## In2AsSb2P5 in I-4m2, tetragonal, at the lattice parameters of In2AsAl2P5
HISS+SOC results
calculated E_g: 0.00 eV

## FeCu7 in Fm-3m
r²SCAN results
calculated E_g: 0.00 eV

## TaPt2Se3Te3 in Cm, monoclinic, P = 2 GPa
HISS results
calculated E_g: 0.00 eV

## Sc2AuAl in P4/mmm, tetragonal
HSE results
calculated E_g: 0.00 eV

## KH2PO3S in Cm, monoclinic, +1% isotropic strain within the (001) plane
HSE06@PBE results
calculated E_g: 5.93 eV

## CsCl-type RhIn, +1.5% [111] uniaxial strain
HSE results
calculated E_g: 0.00 eV

## SiBi4Te7 in P-3m1, trigonal, +1.5% (0001) biaxial strain, out-of-plane dimension fixed
LC-ωPBE results
calculated E_g: 4.63 eV

## YGaI2Cl2 in P-1, +2% biaxial strain in the (001) plane
HSE results
calculated E_g: 2.59 eV

## Rb2SrCdBi2 in P-4m2, tetragonal
HSEsol results
calculated E_g: 0.51 eV

## ZrSe2 (zirconium(IV) selenide) in R-3m, rhombohedral
HSE06+D3(BJ) results
calculated E_g: 0.93 eV
expt.: ZrSe2 (P-3m1): band gap = 1.12 eV (single crystal, optical absorption)

## CuAu6In2 in C2/m
BLYP results
calculated E_g: 0.00 eV

## HfV2WO10 in P4, tetragonal, P = 10 GPa
r²SCAN results
calculated E_g: 1.28 eV

## CsRb3Mg2Sn2 in Pm
HSE12s results
calculated E_g: 0.53 eV

## Cs2Rb2KCuSb2 in R-3m, -2% biaxial strain in the (10-10) plane
GW (G₀W₀@r2SCAN) results
calculated E_g: 1.69 eV

## CrMnIrNi in Pmmm, orthorhombic
WC results
remark: not the ground state; doubtful
calculated E_g: 0.00 eV

## HfMoSn2S8 in C2/m, monoclinic, +1.6% (001) biaxial strain, out-of-plane dimension fixed
r²SCAN results
calculated E_g: 0.00 eV

## SrFeBi2O6 in R3, rhombohedral, +3% [0001] uniaxial strain
r²SCAN results
calculated E_g: 0.00 eV

## In3Ga4AlN8 in Pm
evGW0@r2SCAN results
calculated E_g: 1.77 eV

## Nb5S2 in I4/mmm, tetragonal
vdW-DF3-opt1 results
calculated E_g: 0.00 eV

## ordered Ba0.25Ca0.75Se in P4/mmm, tetragonal
HSE results
calculated E_g: 2.87 eV

## NiCu6 in R-3
HSE results
calculated E_g: 0.00 eV

## WPtSe4 in C2/m, monoclinic
HSE results
calculated E_g: 0.00 eV

## β-indium(II) selenide
GW (G₀W₀@PBE) results
calculated E_g: 1.22 eV
expt.: band gap = 1.34 eV (12 K, photoluminescence)

## Mg2Cu3SbO6 in R-3c, rhombohedral, -2.4% isotropic strain within the (10-10) plane
N12-SX results
calculated E_g: 2.72 eV